compound  symmetry  system  observed  theory  remark  electron affinity [eV]
monoclinic HfZr$_{2}$SnSe$_{8}$  C2/m  isolated sheet, layer number N = 1  -  PBE+D3(BJ)  -  5.52
MoSTe  -  isolated sheet  -  HSE  doubtful  3.29
orthorhombic InGaP$_{2}$  Pmn2$_{1}$  (100) surface plane, 6.0 Å thin film  -  GGA-PBE  -  4.37
lonsdaleite (C)  -  (0001) surface plane, slab thickness 8.3 Å, H-passivated  -  HSE06@PBE  -  0.66
wolframite NiWO$_{4}$  -  (001) surface plane, 7.4 Å thin film  -  LAK  -  6.08
BeSnP2  -  (110) film, about 10 Å thick (on the ordered crystal's own axes)  -  PBE+D3  -  4.76
anosovite-type Ta$_{3}$N$_{5}$  -  (001) surface plane, 15.4 Å thin film  -  RPBE  -  3.09
hexagonal InGaSe$_{2}$  P6$_{3}$mc  isolated sheet, layer number N = 1  -  PBE+D3(BJ)  doubtful  4.44
SnPtSe4  C2/m  sheet, 2 layers  -  DFT-LDA  -  4.88
α-NaS  -  (10$\bar{1}$0) surface plane, 17.7 Å thin film  -  GGA-PBE  -  3.37
BN  -  isolated sheet  -  rSCAN  -  0.87
monoclinic ZrO$_{2}$  P2$_{1}$/c  (010) surface plane, 10.5 Å thin film  ZrO2 (phase not stated): electron affinity = 2.5 eV  DFT-LDA  -  1.35
monoclinic TaNbO$_{5}$  P2$_{1}$/m  (010) surface plane, 7.7 Å thin film  -  r²SCAN  -  3.96
rhombohedral Al$_{2}$CS  R3m  (11$\bar{2}$0) surface plane, 3.4 Å thin film  -  HSE  -  2.65
orthorhombic GeSi$_{5}$  Imm2  (100) surface plane, slab thickness 3.9 Å, H-passivated  -  HSEsol  -  2.72
hexagonal WS$_{2}$  P6$_{3}$/mmc  isolated sheet, layer number N = 1  WS2 (R3m): electron affinity = 3.62 eV (film, 1 layer, inverse photoemission with UPS)  r²SCAN  -  3.85